Co4 Cu5 Ni1 (P3m1) / r²SCAN / volume per atom: 11.1 Å³ per atom
Cu1 V7 (I4/mmm) / OFR2 / volume per atom: 12.9 Å³ per atom
C28H24N2O4S4 (P-1) / SevenNet-l3i5+D3(BJ) (machine-learned potential) / volume per atom: 10.1 Å³ per atom [measured: volume 10.78 Å³/atom (296 K, diffraction)]
Co1 Nb1 Si1 (R-3m) / r²SCAN / volume per atom: 15.1 Å³ per atom
Lu2TaN3O (Immm) / HISS / volume per atom: 13.0 Å³ per atom
TaPdTe4 (Cm), -0.5% biaxial strain in the (100) plane / r2SCAN+rVV10 / volume per atom: 26.6 Å³ per atom
ScPd2Ga4 (R-3m) / r²SCAN / volume per atom: 16.7 Å³ per atom
Ca1 Li2 Sn2 Y1 (P-3m1) / r²SCAN / volume per atom: 24.4 Å³ per atom
Cd4 S1 Se2 Te1 (I-42m) / PBEsol / volume per atom: 28.4 Å³ per atom
Al2 Co3 Ir2 Pt1 (Pmmm), +1% biaxial strain parallel to (001) / PET-OMat-S (machine-learned potential) / volume per atom: 13.1 Å³ per atom
C22H18B2 (P21/c) / HSE06+D3 / volume per atom: 9.3 Å³ per atom [measured: volume 9.31 Å³/atom (108 K, diffraction)]
B2 In5 N8 Sc1 (P3m1) / TM / volume per atom: 13.2 Å³ per atom
Bi2 Mo2 O7 (Fd-3m) / PBEsol / volume per atom: 12.9 Å³ per atom
Ga1 S2 (P-1) / r2SCAN+D3(BJ) / volume per atom: 22.1 Å³ per atom
Ag1 Ga1 S2 (P-4m2) / vdW-DF-cx / volume per atom: 21.5 Å³ per atom [measured: Ag1 Ga1 S2 (I-42d): volume 21.30 Å³/atom (diffraction)]
Al3 Nb2 Zn1 (R-3m) / N12 / volume per atom: 15.0 Å³ per atom
CaTiF5 (C2/c) / SevenNet-0 (machine-learned potential) / volume per atom: 15.4 Å³ per atom [measured: volume 14.94 Å³/atom (293 K, diffraction)]
Ca2N2Br (C2/c), +1% biaxial strain in the (010) plane / PET-MAD-S 1.6 (machine-learned potential) / volume per atom: 18.4 Å³ per atom
Hf (Pm-3n) / SevenNet-l3i5 (machine-learned potential) / volume per atom: 21.9 Å³ per atom [measured: Hf (P63/mmc): volume 22.38 Å³/atom (diffraction)]
Pb3 S1 Se1 Sn1 Te2 (Pmm2), Pmm2 configuration, 46% heteroatomic pairs / r²SCAN / volume per atom: 31.0 Å³ per atom
Cu4 S4 Zr1 (I-42m) / SevenNet-0 (machine-learned potential) / volume per atom: 18.9 Å³ per atom
Ir2Pt3Cu2 (R3m) / PBEsol / volume per atom: 13.8 Å³ per atom
Nb3Al4 (I4/mmm) / PBEsol / volume per atom: 16.7 Å³ per atom
C16H16N2Te4 (P-1) / r2SCAN+D3(BJ) / volume per atom: 12.3 Å³ per atom
Ca1 H6 Lu1 Na1 (P-6), +0.8% biaxial strain parallel to (11-20) / HSE06 / volume per atom: 11.0 Å³ per atom
3R-GaCuO2 / MACE-MPA-0 (machine-learned potential) / volume per atom: 11.5 Å³ per atom [measured: volume 11.32 Å³/atom (diffraction)]
Fe1 O6 Sb2 (P-31c) / MACE-MPA-0 (machine-learned potential) / volume per atom: 11.7 Å³ per atom
As1 In8 P3 Sb4 (C2) / r²SCAN / volume per atom: 30.5 Å³ per atom
Mo1 S2 Se4 Ta2 (P3m1) / LDA / volume per atom: 20.1 Å³ per atom
Br1 Ge1 P1 (P63mc), at 1 GPa / CHGNet 0.3.0+D3(BJ) (machine-learned potential) / volume per atom: 22.4 Å³ per atom
Cd1 Pb1 Te2 (P3m1) / r²SCAN / volume per atom: 40.9 Å³ per atom
Ag1 C2 K1 (P42/mmc) / PET-MAD-S 1.6 (machine-learned potential) / volume per atom: 24.6 Å³ per atom